Calculations on Ti$_3$MnO$_8$ in Cm with r2SCAN yield a volume of 12 Å^3/atom.

Calculations on ordered MgPd$_5$Al$_{0.5}$Ga$_{1.5}$ in Amm2 with PBEsol yield a volume of 15 Å^3/atom.

Calculations on La$_2$ZnVO$_6$ in R-3 with r2SCAN yield a volume of 12 Å^3/atom.

Calculations on PdAu$_5$Cu$_4$ in Cmmm with r2SCAN yield a volume of 15 Å^3/atom.

Calculations on MnCrAl$_2$B$_2$ in C2/m with PBEsol yield a volume of 11 Å^3/atom.

Calculations on Rh$_2$Pd$_7$ in P-31m with r2SCAN yield a volume of 15 Å^3/atom.

Calculations on InSnSb in P6$_3$mc with PET-MAD-S 1.6 (machine-learned potential) yield a volume of 30 Å^3/atom.

With SevenNet-0 (machine-learned potential), we obtain for BeIn2SiN4 in I-42m a volume of 12 Å^3/atom.

Calculations on Ta$_2$WO$_6$ in C2/m with PET-OMat-S (machine-learned potential) (remark: doubtful) yield a volume of 12 Å^3/atom.

With r2SCAN, we obtain for Ba2SrMg in P4mm a volume of 52 Å^3/atom.

With r2SCAN+SOC, we obtain for LaAu$_4$ in I4/mmm a volume of 22 Å^3/atom.

Calculations on Mo3WAu8 in Imm2 with r2SCAN yield a volume of 17 Å^3/atom.

With r2SCAN, we obtain for Ir4Ag2Rh in Cmcm a volume of 15 Å^3/atom.

With r2SCAN, we obtain for Y$_3$TaO$_7$ in C222$_1$ a volume of 13 Å^3/atom. When it is measured, the volume is 13.17 Å³/atom (diffraction).

Calculations on BiSbV2O8 in I-4 with TM yield a volume of 12 Å^3/atom.

With MACE-MPA-0 (machine-learned potential), we obtain for AgAu$_3$Cd$_2$O$_8$ in P-1 a volume of 13 Å^3/atom.